First-principles data

Calculations on hexagonal Ga2Ni4LuLa (space group P-6m2, No. 187) with PBEsol yield a B0 of 100 GPa.
Calculations on tetragonal Al4GaSb2As3 (space group I-4m2, No. 119) with r²SCAN yield a B0 of 67 GPa.
Calculations on cubic Cr2Ca6O (space group Fm-3m, No. 225) with PET-OMat-S (machine-learned potential) (remark: not the ground state) yield a B0 of 28 GPa.
With PBEsol, we obtain for monoclinic SnBePAs (space group Cc, No. 9) a B0 of 72 GPa.
With BEEF-vdW, we obtain for FeN (space group I4/mmm) a B0 of 185 GPa. Experiment gives FeN (P63/mmc) a bulk modulus of 185 GPa (single crystal, single-crystal synchrotron XRD in a diamond anvil cell).
Calculations on orthorhombic InWO4 (space group Cmmm, No. 65) with MACE-MPA-0 (machine-learned potential) (remark: doubtful: it relaxed to a cell whose proportions differ from the given one's by over 8%) yield a B0 of 182 GPa.
Calculations on tetragonal Sc5Sb4S (space group I4/mmm, No. 139) with r²SCAN yield a B0 of 74 GPa.
Calculations on tetragonal NiCo5Ir4 (space group P4/mmm, No. 123) with SevenNet-0 (machine-learned potential) yield a B0 of 226 GPa.
With AM05, we obtain for AgCd2InSe4 (space group I-42m) a B0 of 54 GPa.
With PBEsol, we obtain for tetragonal PbZnTe2 (space group P4/mmm, No. 123) a B0 of 49 GPa.
With PET-MAD-S 1.6 (machine-learned potential), we obtain for tetragonal GaLiCl4 (space group I-4, No. 82) a B0 of 7 GPa.
With r2SCAN+rVV10, we obtain for rhombohedral SnSi3O6 (space group R3, No. 146) (at the lattice parameters of SnGe3O6) a B0 of 34 GPa.
Calculations on rhombohedral Pb2CdCa4 (space group R-3m, No. 166) with PET-MAD-S 1.6 (machine-learned potential) yield a B0 of 33 GPa.
With PBEsol, we obtain for tetragonal NaCsPo (space group P4/nmm, No. 129) a B0 of 15 GPa.
Calculations on orthorhombic RhCoAs2 (space group Pmn2_1, No. 31) with PBEsol yield a B0 of 176 GPa.
With GAM, we obtain for cubic Ru3Ge (space group Fm-3m, No. 225) (remark: doubtful: the cell is unstable against strain in DFT) a B0 of 213 GPa.